formula, symmetry, case, method, remark, result, experimental value
LuSe₅, "Cmcm, No. 63", keeping the ScSe₅ lattice, HSE06+D3(BJ), -, theoretical band gap 0.00 eV, -
Mn2Fe5Co, P4mm, -, MACE-MPA-0 (machine-learned potential), -, bulk modulus 140 GPa, -
Cs₂HI, "P4/mbm, No. 127", "biaxial ε∥ = +1%, (001) plane", HSE06@PBE, -, theoretical band gap 3.82 eV, -
Cu2SiSe3, Cmc21, -, LDA, -, theoretical smallest direct gap 0.630 eV, -
Ti₄Se₅S₃, "Pm, No. 6", -, r²SCAN+D3(BJ), -, density of states within about 0.4 eV of the Fermi level 0.250 states/eV per atom, -
YSbO4, I41/amd, -, HSE06, -, electron effective mass 0.43 electron masses, -
Y4Zn3Ga, R-3m, -, r²SCAN, -, volume 22.7 Å³ per atom, -
MAX-phase Zr₂InN, -, -0.5% uniaxial deformation along [0001], HISS, -, theoretical band gap 0.00 eV, -
Hf₂ZrCr₃N₆, "P6̄2m, No. 189", -, PET-OMat-S (machine-learned potential), -, shear modulus (Hill average) 152.8 GPa; Young's modulus (Hill average) 391.3 GPa; elastic constant C11 437.1 GPa; elastic constant C12 177.0 GPa; elastic constant C13 200.9 GPa; elastic constant C33 711.6 GPa, -
Ti₆IrS₂, "P6̄2m, No. 189", -, MS2, -, density of states within about 0.2 eV of the Fermi level 0.549 states/eV per atom, -
CO2, Pa-3, at 1.5 GPa, MS2, -, electron effective mass 0.70 electron masses, -
Zr3GeN, Cmcm, -, PBEsol, -, bulk modulus 169 GPa, -
HfMnPd₆, "P4/mmm, No. 123", -, r²SCAN, -, volume 15.4 Å³ per atom, -
C₂₂H₁₂N₂O₂S, "P1̄, No. 2", pressure: 1 GPa, rVV10, -, longest distance from H to its first shell of neighbours 1.091 Å; change in volume -5.746 %, -
MnGaB, "Cmmm, No. 65", -, r²SCAN, -, lattice constant a 2.813 Å; lattice constant b 16.40 Å; lattice constant c 2.805 Å; density 6.953 g/cm³; mean distance to the nearest neighbour 2.060 Å, -
Ge₃Sb₂Se₃Te₃, "R3m, No. 160", -, rev-vdW-DF2, -, volume 27.3 Å³ per atom, -
Hg3PI3, Pm, -, HSE06, doubtful: it includes the strain energy of another functional's geometry, formation energy -0.33 eV per atom, -
L12 VRh₃, -, "biaxial ε∥ = +2.4%, (111) plane", TPSS, -, volume 14.0 Å³ per atom, unstrained VRh3 (Pm-3m): volume 13.55 Å³/atom (diffraction)
Mn2GeCl6, P-31m, -, rev-vdW-DF2, -, bulk modulus 23 GPa, -
ZrNb₂MoGe₄, "R3̄m, No. 166", -, r²SCAN, -, volume 17.3 Å³ per atom, -
wadsleyite (Mg2SiO4), Imma, -, MS-PBEl, -, theoretical band gap 5.38 eV, "Mg2SiO4 (forsterite, Pnma): band gap 8.7 eV (300 K, normal-incidence specular reflectance)"
C₉H₅N, "P1̄, No. 2", "biaxial ε∥ = +1.5%, (010) plane", rVV10, doubtful: the cell may not be fully relaxed, electron effective mass 2.17 electron masses, -
MgZr3N, Pm-3m, -, HSE06, -, density of states within about 0.2 eV of the Fermi level 0.346 states/eV per atom, -
CdZn₃Te₄, "P4̄m2, No. 115", -, PBEsol, -, elastic constant C33 66.78 GPa; elastic constant C44 28.00 GPa; Poisson's ratio (Hill average) 0.309; longitudinal speed of sound in a polycrystal 3.631 km/s; transverse speed of sound in a polycrystal 1.908 km/s; elastic Debye temperature 206.2 K, -